Computed values

Crystal  Space group  System  Functional  Remark  Result  experimental value
Cu4Ag2PdIn3Sn2  Pm  +3% uniaxial strain along [001]  DFT (r2SCAN)  -  volume 19.6 Å³ per atom  -
NiSi  Pmmn  +3.6% shear strain between [010] and [100]  DFT (LDA)  -  density of states within about 0.2 eV of the Fermi level 0.275 states/eV per atom; mean Fermi velocity 5.877 10⁵ m/s; energy relative to the unstrained cell 6.712 meV/atom; shear stress 5.353 GPa  -
cubic MoPd  Pm3̄m  -  DFT (PBEsol)  -  energy of formation 0.45 eV per atom  -
MnFe5Ni2  P42/mmc  -  DFT (PBEsol)  -  density of states within about 0.4 eV of the Fermi level 1.358 states/eV per atom; spin polarisation near the Fermi level -23.57 %; largest spin moment on one atom 2.395 μB; energy relative to the I4/mmm order -8.394 meV/atom  -
NiO  R-3m  -0.75% uniaxial strain along [1-100]  PET-OMat-S (machine-learned potential)  -  energy relative to the unstrained cell 0.398 meV/atom; uniaxial stress, positive in tension -1.730 GPa  -
trigonal HfTa₂S₂Se₄  P3m1  biaxial ε∥ = +4.5%, (0001) plane  rev-vdW-DF2  -  volume 24.3 Å³ per atom  -
C46H54Si2  P-1  at 2 GPa  GW (G0W0@r2SCAN)  -  calculated smallest direct gap 2.543 eV  -
rhombohedral HfNbMoS₆  R3  -  r2SCAN+rVV10  not the ground state  lattice constant a 6.033 Å; lattice constant c 17.52 Å; density 5.048 g/cm³; mean distance to the nearest neighbour 2.476 Å  -
BaCaHf2O6  P4/mmm  -  LC-ωPBE  -  calculated band gap 10.76 eV  -
orthorhombic WV₂C  Cmcm  -  DFT (r2SCAN)  -  lattice constant a 3.024 Å; lattice constant b 8.668 Å; lattice constant c 6.900 Å; density 10.93 g/cm³; mean distance to the nearest neighbour 2.209 Å; shortest distance from V to its first shell of neighbours 2.155 Å  -
tetragonal MnFeCoNi₉  P4mm  -  DFT (PBEsol)  -  volume 10.6 Å³ per atom  -
tetragonal ZnTl₂CdF₆  P4/mmm  P = 3 GPa  DFT (r2SCAN)  -  volume 15.2 Å³ per atom  -
SrZn2Te3  P-3m1  -  DFT (PBEsol)  -  elastic constant C33 90.50 GPa; elastic constant C44 24.21 GPa; Poisson's ratio (Hill average) 0.322; longitudinal speed of sound in a polycrystal 3.558 km/s; transverse speed of sound in a polycrystal 1.823 km/s; elastic Debye temperature 203.1 K  -
orthorhombic TiCo₆Ge₅  Cmmm  -  DFT (r2SCAN)  -  energy of formation -0.10 eV per atom  -
Fe2Ni9Ge  P4/mmm  -  optB88-vdW  -  net moment 0.81 μB per atom  -
orthorhombic CaMn₂NP  Cmcm  -  DFT (r2SCAN)  -  net moment 1.09 μB per atom  -
hexagonal TiCoGe  P6̄2m  -  DFT (PBEsol)  -  volume 13.3 Å³ per atom  -
Mn4SnC2As  P-6m2  -  HSEsol  not the ground state  calculated band gap 0.00 eV  -
trigonal ScAl₆GaN₈  P3m1  ε_[0001] = +3.6%, uniaxial  MN15-L  -  calculated smallest direct gap 3.383 eV  -
gamma-manganese sulfide  -  P = 1.5 GPa  DFT (r2SCAN)  not the ground state  volume 22.1 Å³ per atom  MnS (F-43m) at ambient pressure: volume = 21.95 Å³/atom (diffraction)
delafossite LaCuO₂  R3̄m  biaxial ε∥ = -1.6%, (101̄0) plane  DFT (r2SCAN)  -  mean electron mass 0.69 electron masses  -
orthorhombic K₂Ag₂TiSe₄  C222  -  B3PW91  -  onset of strong absorption (10 per μm) 3.374 eV; reflectance at 589 nm 17.06 %; refractive index at 589 nm 2.407; extinction coefficient at 589 nm 0.000; refractive index at 193 nm 2.025; extinction coefficient at 193 nm 0.856  -
monoclinic TiNb₃Co₂Si₄  C2  -  PET-OMat-S (machine-learned potential)  -  energy of formation -0.72 eV per atom  -
tetragonal ZnGaAlS₄  I4̄  biaxial ε∥ = +1.2%, (001) plane  r2SCAN+rVV10  -  hole mass (harmonic mean over directions) 0.641 m_e  -
monoclinic Ru₆Al₄SiGe  C2/m  ε_[100] = +1%, uniaxial  TM  -  density of states within about 0.4 eV of the Fermi level 0.571 states/eV per atom; energy relative to the unstrained cell 1.313 meV/atom; uniaxial stress, positive in tension 3.298 GPa  -
orthorhombic TiIr₂  Pnma  -  hybrid DFT (HSE06)  without LO-TO splitting  top optical phonon 285 cm⁻¹  -
monoclinic Sr₃V₂O₈ (strontium orthovanadate)  C2  -  DFT (PBEsol)  doubtful  hole mass (harmonic mean over directions) 2.100 m_e  -
tetragonal Sn₄O₄TeS₃  I4mm  -  rev-vdW-DF2  -  volume 17.1 Å³ per atom  -
cubic NbMn₂Ga  Fm3̄m  -  DFT (PBEsol)  -  net moment 0.50 μB per atom  -
monoclinic Mo₂WSe₆  C2/m  -  r2SCAN+rVV10  -  mean distance from the W site to its 6 nearest neighbours 2.523 Å  -
tetragonal Mg₃Co₄Ga  P4/mmm  -  optB88-vdW+SOC  -  density of states within about 0.2 eV of the Fermi level 1.115 states/eV per atom; largest spin moment on one atom 0.613 μB; largest orbital moment on one atom, in size 0.064 μB  -
Ruddlesden-Popper Sr2TiO4  I4/mmm  +1.5% uniaxial strain along [110]  DFT (PBEsol)  doubtful  mean electron mass 0.60 electron masses  -